Within GGA-PBEsol, Hf2ZrPt (P4/mmm) is found to have an elastic stiffness c13 of 110.2 GPa, an elastic stiffness c33 of 158.7 GPa, an elastic stiffness c44 of 83.58 GPa, a direction-averaged Drude plasma frequency of 4.319 eV, an in-plane Drude plasma frequency of 4.598 eV and an intraband plasma frequency ωp (E ∥ c) of 3.700 eV.
Within GGA-PBEsol, GaAl4Sb5 (I-4) is found to have an elastic stiffness c13 of 39.79 GPa, an elastic stiffness c33 of 80.79 GPa, an elastic stiffness c44 of 37.46 GPa, a Hill-averaged Poisson ratio of 0.268, a theoretical Vickers hardness (Hv, empirical model) of 4.440 GPa and a polycrystalline P-wave velocity of 4.540 km s⁻¹.
Within AM05, Ba2SeH2 (I4/mmm) is found to have an elastic stiffness c13 of 19.66 GPa, an elastic stiffness c33 of 60.23 GPa, an elastic stiffness c44 of 12.01 GPa, a Hill-averaged Poisson ratio of 0.294, a polycrystalline P-wave velocity of 3.386 km s⁻¹ and an isotropic aggregate VS of 1.827 km s⁻¹.
GaAlP2 (R3m) was studied in GGA-PBEsol, where its elastic stiffness c13 equals 34.31 GPa, its elastic stiffness c33 equals 183.0 GPa, its elastic stiffness c44 equals 39.05 GPa, its Hill-averaged Poisson ratio equals 0.250, its theoretical Vickers hardness (Hv, empirical model) equals 7.073 GPa and its polycrystalline P-wave velocity equals 6.622 km s⁻¹.
Sc2PC (R-3m) was studied in HSE, where its elastic stiffness c13 equals 65.63 GPa, its elastic stiffness c33 equals 245.7 GPa, its elastic stiffness c44 equals 81.57 GPa, its Hill-averaged Poisson ratio equals 0.277, its polycrystalline P-wave velocity equals 7.721 km s⁻¹ and its isotropic aggregate VS equals 4.288 km s⁻¹.
In2Ga2AlN5 (R3m) was studied in GGA-PBEsol, where its elastic stiffness c13 equals 88.38 GPa, its elastic stiffness c33 equals 342.8 GPa, its elastic stiffness c44 equals 63.26 GPa, its Hill-averaged Poisson ratio equals 0.296, its theoretical Vickers hardness (Hv, empirical model) equals 11.59 GPa and its polycrystalline P-wave velocity equals 6.614 km s⁻¹.
Within HSE, Sc4IrAu (P4/mmm) is found to have an elastic stiffness c13 of 68.03 GPa, an elastic stiffness c33 of 107.6 GPa, an elastic stiffness c44 of 61.38 GPa, a largest single-site spin moment (m_max) of 0.265 Bohr magnetons, a Hill-averaged Poisson ratio of 0.303 and a polycrystalline P-wave velocity of 4.275 km s⁻¹.
Within HISS, Mg5O2Te3 (I-4m2) is found to have an elastic stiffness c13 of 35.83 GPa, an elastic stiffness c33 of 113.2 GPa, an elastic stiffness c44 of 4.04 GPa and a Hill-averaged Poisson ratio of 0.387.
TlTaF6 (R-3m) was studied in GGA-PBEsol, where its elastic stiffness c13 equals 9.00 GPa, its elastic stiffness c33 equals 23.09 GPa, its elastic stiffness c44 equals 4.45 GPa, its Hill-averaged Poisson ratio equals 0.335, its polycrystalline P-wave velocity equals 2.046 km s⁻¹ and its isotropic aggregate VS equals 1.020 km s⁻¹.
Within GGA-PBEsol, Cr6AlSi (P4/mmm) (remark: doubtful) is found to have an elastic stiffness c13 of 128.5 GPa, an elastic stiffness c33 of 325.7 GPa, an elastic stiffness c44 of 129.8 GPa, a largest single-site spin moment (m_max) of 1.469 Bohr magnetons, a Hill-averaged Poisson ratio of 0.253 and a polycrystalline P-wave velocity of 7.076 km s⁻¹.
hcp ruthenium (P6_3/mmc) was studied in r²SCAN, where its elastic stiffness c13 equals 191.3 GPa, its elastic stiffness c33 equals 683.1 GPa, its elastic stiffness c44 equals 197.0 GPa, its Hill-averaged Poisson ratio equals 0.248, its polycrystalline P-wave velocity equals 7.050 km s⁻¹ and its isotropic aggregate VS equals 4.079 km s⁻¹. Experimentally, it has a C13 of 167.9 GPa (hcp, single crystal, 173 K), a C33 of 640.5 GPa (hexagonal, single crystal, 293 K, ultrasonic), a C44 of 181 GPa, a Poisson's ratio of 0.25 (hcp), a longitudinal speed of sound of 6530 m/s (hcp, 293 K) and a transverse speed of sound of 3740 m/s, or 3.74 km/s (hcp).
Y2In3Ga3N8 (P3m1) was studied in GGA-PBEsol, where its elastic stiffness c13 equals 96.18 GPa, its elastic stiffness c33 equals 251.4 GPa, its elastic stiffness c44 equals 22.10 GPa, its Hill-averaged Poisson ratio equals 0.365, its polycrystalline P-wave velocity equals 5.669 km s⁻¹ and its isotropic aggregate VS equals 2.616 km s⁻¹.
SrLaNS (R3m) was studied in GGA-PBEsol, where its elastic stiffness c13 equals 50.95 GPa, its elastic stiffness c33 equals 141.5 GPa, its elastic stiffness c44 equals 46.12 GPa, its Hill-averaged Poisson ratio equals 0.284, its polycrystalline P-wave velocity equals 5.162 km s⁻¹ and its isotropic aggregate VS equals 2.836 km s⁻¹.
Ga4P2AsSb (I-4) was studied in r²SCAN, where its elastic stiffness c13 equals 50.33 GPa, its elastic stiffness c33 equals 117.3 GPa, its elastic stiffness c44 equals 61.37 GPa, its Hill-averaged Poisson ratio equals 0.227, its theoretical Vickers hardness (Hv, empirical model) equals 7.309 GPa and its polycrystalline P-wave velocity equals 5.291 km s⁻¹.
Tl2PbGeBr6 (R3) was studied in GGA-PBEsol, where its elastic stiffness c13 equals 19.81 GPa, its elastic stiffness c33 equals 23.37 GPa, its elastic stiffness c44 equals 10.40 GPa, its Hill-averaged Poisson ratio equals 0.379, its polycrystalline P-wave velocity equals 2.346 km s⁻¹ and its isotropic aggregate VS equals 1.035 km s⁻¹.
Within vdW-DF2, Ag2CuTaTe4 (P-42m) is found to have an elastic stiffness c13 of 10.42 GPa, an elastic stiffness c33 of 34.66 GPa, an elastic stiffness c44 of 8.93 GPa, a Hill-averaged Poisson ratio of 0.280, a polycrystalline P-wave velocity of 2.247 km s⁻¹ and an isotropic aggregate VS of 1.243 km s⁻¹.
ReFePd (P3m1) was studied in r²SCAN (remark: not the ground state; doubtful), where its elastic stiffness c13 equals 130.7 GPa, its elastic stiffness c33 equals 478.8 GPa, its elastic stiffness c44 equals 93.83 GPa, its Hill-averaged Poisson ratio equals 0.306, its polycrystalline P-wave velocity equals 5.486 km s⁻¹ and its isotropic aggregate VS equals 2.899 km s⁻¹.
CaZn2Si (R-3m) was studied in GGA-PBEsol, where its elastic stiffness c13 equals 32.64 GPa, its elastic stiffness c33 equals 62.10 GPa, its elastic stiffness c44 equals 29.91 GPa, its direction-averaged Drude plasma frequency equals 5.490 eV, its in-plane Drude plasma frequency equals 5.670 eV and its intraband plasma frequency ωp (E ∥ c) equals 5.111 eV.
Within GGA-PBEsol, Zn4S2SeTe (I-4) is found to have an elastic stiffness c13 of 54.41 GPa, an elastic stiffness c33 of 91.01 GPa, an elastic stiffness c44 of 41.65 GPa, a Hill-averaged Poisson ratio of 0.304, a polycrystalline P-wave velocity of 4.602 km s⁻¹ and an isotropic aggregate VS of 2.442 km s⁻¹.
Ag4Cl3Br (I-42m) was studied in GGA-PBEsol, where its elastic stiffness c13 equals 37.54 GPa, its elastic stiffness c33 equals 40.18 GPa, its elastic stiffness c44 equals 4.55 GPa and its Hill-averaged Poisson ratio equals 0.465.
RbKZn2As2 (P-3m1) was studied in GGA-PBEsol, where its elastic stiffness c13 equals 9.29 GPa, its elastic stiffness c33 equals 44.92 GPa, its elastic stiffness c44 equals 15.00 GPa, its Hill-averaged Poisson ratio equals 0.218, its polycrystalline P-wave velocity equals 4.004 km s⁻¹ and its isotropic aggregate VS equals 2.403 km s⁻¹.
Within r²SCAN, Mn2FeAl3 (P4/mmm) (remark: doubtful: it relaxed to a cell whose proportions differ from the given one's by over 8%) is found to have an elastic stiffness c13 of 57.69 GPa, an elastic stiffness c33 of 40.75 GPa, an elastic stiffness c44 of 129.6 GPa, a largest single-site spin moment (m_max) of 2.801 Bohr magnetons, a Hill-averaged Poisson ratio of 0.141 and a polycrystalline P-wave velocity of 5.425 km s⁻¹.
Within optB88-vdW, CsLaTe2 (R-3m) is found to have an elastic stiffness c13 of 18.96 GPa, an elastic stiffness c33 of 47.03 GPa, an elastic stiffness c44 of 19.16 GPa, a Hill-averaged Poisson ratio of 0.264, a polycrystalline P-wave velocity of 3.105 km s⁻¹ and an isotropic aggregate VS of 1.760 km s⁻¹.
Al4GaPAs4 (R3m) was studied in r²SCAN, where its elastic stiffness c13 equals 37.68 GPa, its elastic stiffness c33 equals 159.0 GPa, its elastic stiffness c44 equals 41.27 GPa, its Hill-averaged Poisson ratio equals 0.250, its theoretical Vickers hardness (Hv, empirical model) equals 7.079 GPa and its polycrystalline P-wave velocity equals 6.104 km s⁻¹.
ZnBe4SSe4 (I-4m2) was studied in GGA-PBEsol, where its elastic stiffness c13 equals 56.86 GPa, its elastic stiffness c33 equals 127.3 GPa, its elastic stiffness c44 equals 59.99 GPa, its Hill-averaged Poisson ratio equals 0.247, its polycrystalline P-wave velocity equals 5.776 km s⁻¹ and its isotropic aggregate VS equals 3.346 km s⁻¹.
Within HSE, BaPt2In (R-3m) is found to have an elastic stiffness c13 of 23.79 GPa, an elastic stiffness c33 of 85.97 GPa, an elastic stiffness c44 of 15.28 GPa, a Hill-averaged Poisson ratio of 0.316, a polycrystalline P-wave velocity of 3.059 km s⁻¹ and an isotropic aggregate VS of 1.588 km s⁻¹.
Within GGA-PBEsol, TiZrCu2 (P4mm) is found to have an elastic stiffness c13 of 114.0 GPa, an elastic stiffness c33 of 193.2 GPa, an elastic stiffness c44 of 79.98 GPa, a Hill-averaged Poisson ratio of 0.311, a polycrystalline P-wave velocity of 5.446 km s⁻¹ and an isotropic aggregate VS of 2.853 km s⁻¹.
ZnScAsSe (R3m) was studied in GGA-PBEsol, where its elastic stiffness c13 equals 45.75 GPa, its elastic stiffness c33 equals 106.6 GPa, its elastic stiffness c44 equals 6.18 GPa, its Hill-averaged Poisson ratio equals 0.403, its polycrystalline P-wave velocity equals 4.076 km s⁻¹ and its isotropic aggregate VS equals 1.643 km s⁻¹.
Within GGA-PBEsol, indium(I) tetrafluoroborate (InBF4) (I-42m) is found to have an elastic stiffness c13 of 11.64 GPa, an elastic stiffness c33 of 37.99 GPa, an elastic stiffness c44 of 0.36 GPa and a Hill-averaged Poisson ratio of 0.423.
Au2CuAl (P4/mmm) was studied in LDA, where its elastic stiffness c13 equals 166.2 GPa, its elastic stiffness c33 equals 179.1 GPa, its elastic stiffness c44 equals 73.06 GPa, its Hill-averaged Poisson ratio equals 0.412, its polycrystalline P-wave velocity equals 3.956 km s⁻¹ and its isotropic aggregate VS equals 1.529 km s⁻¹.
Ga6N5P (P31m) was studied in GGA-PBEsol, where its elastic stiffness c13 equals 79.16 GPa, its elastic stiffness c33 equals 333.6 GPa, its elastic stiffness c44 equals 77.09 GPa, its Hill-averaged Poisson ratio equals 0.261, its theoretical Vickers hardness (Hv, empirical model) equals 13.79 GPa and its polycrystalline P-wave velocity equals 7.031 km s⁻¹.
Al7P4As3 (R3m) was studied in GGA-PBEsol, where its elastic stiffness c13 equals 42.83 GPa, its elastic stiffness c33 equals 155.0 GPa, its elastic stiffness c44 equals 37.82 GPa, its Hill-averaged Poisson ratio equals 0.273, its theoretical Vickers hardness (Hv, empirical model) equals 6.494 GPa and its polycrystalline P-wave velocity equals 6.804 km s⁻¹.